| Formula | Space group | System | Functional | Remark | Result | expt. |
|---|---|---|---|---|---|---|
| CuAg2PCl6 | R3 | - | TM | doubtful: it includes the strain energy of another functional's geometry | ΔH_f -0.47 eV atom⁻¹ | - |
| AlB2-type NbB2 | P6/mmm | - | PBEsol+DMFT | - | maximum dynamically screened moment of a d shell in the paramagnetic state 0.076 μB; highest instantaneous on-site magnetic moment of the d electrons 1.676 μB; quasiparticle mass enhancement 1.063 | - |
| AgZnGaS3 | Cm | +2% biaxial strain in the (001) plane, other dimensions held | PBEsol | - | ΔE vs. the undeformed cell 6.956 meV/atom; half-trace of the in-plane stress tensor (compression negative) 2.959 GPa | - |
| NbCo4Ge5 | P4/mmm | - | PBEsol | - | ΔH_f -0.12 eV atom⁻¹ | - |
| VFeAs2 | Pmc21 | spins parallel | r2SCAN | - | net magnetic moment μ 0.75 μ_B/atom | - |
| LaNiAl | C2/m | +2.25% shear strain between [010] and [100] | r²SCAN+rVV10 | - | mean density of states in a window of roughly ±0.2 eV centred on E_F 0.446 states/eV per atom; ΔE vs. the undeformed cell 1.823 meV/atom; shear stress τ 1.258 GPa | - |
| Ba2NbMoO6 | Fm-3m | - | MACE-MPA-0 (machine-learned potential) | not the ground state | isotropic shear modulus μ (Hill approximation) 69.63 GPa; Young's modulus E in the Hill approximation 179.9 GPa; c11 255.0 GPa; c12 88.78 GPa; c44 61.85 GPa; Voigt-Reuss-Hill Poisson ratio ν_VRH 0.292 | - |
| Ge2PbS3 | P-3m1 | - | TASK | - | calculated energy gap 0.49 eV | - |
| Ba2Zn2Sn | C2/c | - | r²SCAN+rVV10 | - | calculated energy gap 0.00 eV | - |
| LaYMgAl | P4mm | - | SCAN | - | mean density of states in a window of roughly ±0.2 eV centred on E_F 0.684 states/eV per atom; mean magnitude of the group velocity on the Fermi surface 2.590 10⁵ m/s | - |
| InAl3N2As2 | R3m | - | r2SCAN | - | ρ_calc 4.446 g/cm³; nearest-neighbor distance averaged over all atoms 2.075 Å; length of lattice vector a 3.657 Å; unit cell dimension c 36.15 Å; mean distance d_avg of the 4 nearest atoms from the N site 2.116 Å | - |
| Fe3Al | Fm-3m | -3.6% uniaxial strain along [111] | TM | - | mean density of states in a window of roughly ±0.2 eV centred on E_F 0.840 states/eV per atom; mean magnitude of the group velocity on the Fermi surface 2.506 10⁵ m/s; spin polarization P close to the Fermi level -46.82 %; largest single-site spin moment (m_max) 2.315 μB; ΔE vs. the undeformed cell 19.36 meV/atom; σ_uniaxial (tensile > 0) -15.38 GPa | unstrained Fe3Al (Fm-3m): ordered moment 1.5 μB (for Fe) |
| PbHg2ZnTe4 | I-4 | - | SG4 | without LO-TO splitting | highest optical phonon frequency at Γ 164 cm-1 | - |
| LiNbFeSn | F-43m | - | r2SCAN | - | electron effective mass 0.43 m0 | - |
| Ba2ZnO3 | Immm | +2% uniaxial strain along [100], other dimensions held | GW (G0W0@HSE06) | - | calculated smallest direct gap 2.307 eV | - |
| NpCuNO | P4/nmm | - | r2SCAN | - | net magnetic moment μ 0.75 μ_B/atom | - |